DFT results

1. GeLi₂Zn [F4̄3m, no. 216]: r2SCAN+rVV10 E_f -0.4 eV/atom
2. FO₃STb [P2₁/m, no. 11]: r2SCAN bulk modulus B 70 GPa
3. InAl2As3 [Cc]: an optimally tuned hybrid (PBE-based) tuned SR EXX fraction 29.0 %, Wannier spread Ω of the orbital used for tuning 3.37 Å²
4. O₆Rh₂W [P4₂/mnm, no. 136]: r2SCAN volume 11 Å^3/atom
5. BaAgTeF [P4/nmm]: HSE06 theoretical band gap 2.5 eV
6. Ni₃Sb₄U₃ [I4̄3d, no. 220]: r2SCAN volume 21 Å^3/atom
7. cubic CNb: the RPA on formation and cohesion (on r2SCAN's orbitals) compound formation energy from RPA total energies -0.66 eV/atom, cohesive energy in the random-phase approximation 7.69 eV/atom [expt.: formation enthalpy -33.6 kcal/mol (cubic), cohesive energy 1570 kJ/mol (B1)]
8. P₂Pt₃S₈ [P3̄m1, no. 164]: r2SCAN+rVV10 bulk modulus B 18 GPa
9. AgSn₃Sr₃(201̄) surface [C2/m, no. 12]: r2SCAN surface energy 0.5 J/m^2
10. SmLuO3 [Pnma]: r2SCAN volume 14 Å^3/atom
11. AsBaPbPd₂(001) surface [I4/mmm, no. 139], slab: large: RPBE RPBE ΔE_ads(*C) 4.65 eV, RPBE ΔE_ads(*O) 0.13 eV, RPBE adsorption energy of C relative to that of O 4.524 eV
12. CuInSTe [I2₁2₁2₁, no. 24]: r2SCAN theoretical band gap 0.2 eV
13. CIY [C2/m, no. 12]: rev-vdW-DF2 calculated density 5.17 g/cc, decomposition energy ΔE_d (compound minus competing phases) -34 meV/atom, total density of states (TDOS) at E_F 0.30 per eV per atom
14. La2ZrO5 [C2/c], neutral O vacancy: r2SCAN change in total cell magnetization due to one vacancy 0.00 μ_B
15. In₃Rh₄Sc [Im3̄m, no. 229]: r2SCAN magnetization M 0.0 μB per atom
16. zinc-blende AsGa [F4̄3m, no. 216]: optB86b-vdW volume 23 Å^3/atom [expt.: volume 22.59 Å³/atom (diffraction)]
17. AlCo₂Y₂ [Immm, no. 71]: r2SCAN elastic shear modulus 36 GPa, Young's modulus 95 GPa
18. Ta44VB90 [C2/m]: r2SCAN (remark: the magnetic order is undecided) maximum local magnetic moment 1.16 μ_B, saturation magnetic polarisation J_s 0.01 T, magnitude of the spin polarisation P at the Fermi energy 2 %
19. Cs₂GeO₁₂Te₃ [R3̄m, no. 166]: DD-RSH-CAM with spin-orbit coupling theoretical band gap 4.0 eV
20. Ag₂CdGeS₂Te₂ [C2, no. 5]: r2SCAN+rVV10 calculated density 5.62 g/cc, decomposition energy ΔE_d (compound minus competing phases) 35 meV/atom, cohesive energy (E_coh) 3.12 eV/atom
21. Ga2MoO6 [P42/mnm], gap: HSE06, wavelength: 589, thickness: 500: r2SCAN with independent particles and HSE06's gap, where absorption reaches 1 per μm (remark: 0.87 eV above the gap) absorption onset (α = 1 μm⁻¹) 2.87 eV
22. triclinic NiO₆V₂: r2SCAN+U+rVV10 bulk modulus B 114 GPa
23. CsPbPS4 [Pnma]: r2SCAN magnetization M 0.0 μB per atom
24. ordered MgPbAs₁.₅P₀.₅ [C2, no. 5]: r2SCAN+rVV10 magnetization M 0.0 μB per atom